{"formula": "L11 PtAg(11-20) slab", "case": "9.7 Å thick layer", "xc": "GGA-PBEsol", "remark": "doubtful", "near-Fermi-level density of states (DOS, window half-width ≈ 0.2 eV) [states/eV per atom]": 0.491}
{"formula": "Mn9AgIr2N3", "sg": "P-3m1", "xc": "GGA-PBE", "ΔEf [eV per atom]": -0.17}
{"formula": "FeNi5O6", "sg": "No. 12", "case": "lithium-for-nickel substitution (site 1 of 3), on 1 of 10 sublattice sites", "xc": "GGA-PBE", "remark": "not the ground state", "lattice constant a [Å]": 15.52, "b lattice parameter [Å]": 2.984, "length of lattice vector c [Å]": 5.173, "average distance from the dopant site to its 6 nearest neighbors [Å]": 2.166, "volume change per atom [%]": -1.258}
{"formula": "Sn5Si", "sg": "P-3m1", "xc": "HSE06", "calculated energy separation between the highest filled and lowest empty states [eV]": 0.066}
{"formula": "AlIn2Ga9Se12", "sg": "No. 157", "xc": "PBE+D3(BJ)", "orientationally averaged effective hole mass (harmonic average) [m_e]": 0.233, "ΔE_mix vs. P3m1 InGa3Se4 and P3m1 AlGa3Se4 [meV/atom]": -5.041}
{"formula": "Hf3CN2(010) slab", "sg": "No. 71", "case": "9.1 Å thick layer", "xc": "GGA-PBE", "specific surface energy [J m⁻²]": 1.54}
{"formula": "Mn2Fe3(100) slab", "sg": "No. 12", "case": "6.9 Å thick layer", "xc": "LDA", "remark": "doubtful", "near-Fermi-level density of states (DOS, window half-width ≈ 0.2 eV) [states/eV per atom]": 1.711}
{"formula": "chalcostibite CuSbS2(100) slab", "sg": "No. 62", "case": "12.0 Å thick layer", "xc": "HSE06", "calculated E_gap [eV]": 0.94, "experiment": "bulk CuSbS2 (Pnma): band gap = 1.5 eV (approximate)"}
{"formula": "In3P2Sb", "sg": "I-4m2", "case": "(100) surface, 4.4 Å film", "xc": "GGA-PBEsol", "calculated smallest valence-to-conduction band gap at the same k-point [eV]": 0.989}
{"formula": "NiAs-type CrTe", "sg": "P63/mmc", "case": "(10-10) surface, 10.5 Å film", "xc": "GGA-PBEsol", "average nearest-neighbor distance [Å]": 2.772, "vertical distance between the film's topmost and bottommost nuclei [Å]": 9.411, "minimum interatomic distance [Å]": 2.760}
{"formula": "InGa2Al2As5(010) slab", "sg": "No. 44", "case": "6.1 Å thick layer", "xc": "RPBE", "ionization potential [eV]": 4.82}
{"formula": "Sr2TiSnO6", "sg": "No. 123", "xc": "r²SCAN", "ΔEf [eV per atom]": -2.98}
{"formula": "HfZr4N5(001) slab", "sg": "No. 87", "case": "9.1 Å thick layer", "xc": "GGA-PBEsol", "average nearest-neighbor distance [Å]": 2.198, "vertical distance between the film's topmost and bottommost nuclei [Å]": 6.910, "minimum interatomic distance [Å]": 2.122}
{"formula": "fcc Ca(110) slab", "sg": "No. 225", "case": "5.9 Å thick layer", "xc": "GGA-PBEsol", "remark": "doubtful: it includes the strain energy of another functional's geometry", "specific surface energy [J m⁻²]": 0.58}
{"formula": "In2GaTe3", "sg": "P-3m1", "case": "Sn substituting for Ga, 1 in 4", "xc": "GGA-PBE", "near-Fermi-level density of states (DOS, window half-width ≈ 0.4 eV) [states/eV per atom]": 0.465}
{"formula": "La6PbSn", "sg": "No. 123", "case": "calcium-for-lanthanum substitution (next to 8 La, 2 Pb and 2 Sn), x_Ca = 16.7%", "xc": "GGA-PBE", "lattice constant a [Å]": 5.067, "length of lattice vector c [Å]": 10.18, "average distance from the dopant site to its 12 nearest neighbors [Å]": 3.586, "volume change per atom [%]": -0.009}
{"formula": "NaCaLaI6(11-20) slab", "sg": "No. 149", "case": "11.9 Å thick layer", "xc": "GGA-PBE", "EA [eV]": 3.88}
{"formula": "LiCoO2", "sg": "No. 123", "xc": "GGA-PBE", "remark": "doubtful", "near-Fermi-level density of states (DOS, window half-width ≈ 0.2 eV) [states/eV per atom]": 0.585}
{"formula": "WMoS2Se2", "sg": "No. 6", "case": "vanadium-for-molybdenum substitution (site 2 of 2), on 1 of 4 sublattice sites", "xc": "HSE03", "remark": "doubtful", "calculated largest energy gap near the Fermi level [eV]": 0.737, "total magnetization of the cell [μB]": 0.250, "largest local spin magnetic moment μ_spin [μB]": 0.297, "experiment": "WMoS2Se2 (alloy, P63/mmc): optical gap = 1.74 eV (nanostructure, UV-Vis absorbance)"}
{"formula": "In4Ga2P3As3", "sg": "Cm", "case": "neutral P-on-Ga antisite (next to 1 As and 3 P), 36-atom cell", "xc": "GGA-PBEsol", "remark": "doubtful", "total magnetization of the cell [μB]": 0.161, "largest local spin magnetic moment μ_spin [μB]": 0.030}
{"formula": "Al8P3As5", "sg": "Cm", "case": "neutral Al vacancy (site 1 of 8), 32-atom cell", "xc": "GGA-PBE", "average outward movement of the atoms coordinating the defect site [Å]": -0.034, "max. displacement of host atoms [Å]": 0.104}
{"formula": "K2Sn2AsSb", "sg": "No. 156", "xc": "PBE0@PBE", "calculated E_gap [eV]": 0.73}
{"formula": "AsPTe3", "sg": "No. 12", "xc": "r²SCAN+D3(BJ)", "average layer spacing d_avg [Å]": 7.253}
{"formula": "TiWN", "sg": "No. 156", "xc": "SevenNet-0 (machine-learned potential)", "bulk modulus B0 [GPa]": 284}